Simulation summary

## InAlS₃ (P6₃/mmc)
LDA results
calculated lowest direct bandgap: 1.121 eV

## MgBa₂Ca₂Pd₃O₈ (P4/mmm)
PBEsol results
volume: 16 A^3/atom

## Li2CoMn3O8 (R3m), -1% biaxial strain in the (0001) plane
PBEsol+U results
maximum local spin moment: 3.007 μ_B

## rutile FeF₂, -0.5% uniaxial strain along [001]
PBE results
net magnetization: 0.0 Bohr magnetons per atom
measured: FeF2 (amorphous): saturation moment per atom 1.3 μB (film, approximate; saturated at high field, below 21 K, magnetization)

## fluorite MgF₂ (Fm3̄m)
PBEsol results
calculated lowest direct bandgap: 6.828 eV
measured: MgF2 (P42/mnm): optical gap 11.8 eV (single crystal)

## Ti2W3 (Fmmm)
WC results
density of electronic states g(E) within roughly 0.2 eV on either side of the Fermi level: 1.135 states/eV per atom

## PtS₂ (P3̄m1), -1% uniaxial strain along [11-20]
MACE-MPA-0+D3(BJ) (machine-learned potential) results
remark: doubtful: it relaxed to a cell whose proportions differ from the given one's by over 8%
volume: 18 A^3/atom
measured: unstrained PtS2 (P-3m1): volume 18.26 Å³/atom (diffraction)

## Ni₂Cu₃Al₃ (P6̄m2)
LDA results
density of electronic states g(E) within roughly 0.2 eV on either side of the Fermi level: 0.482 states/eV per atom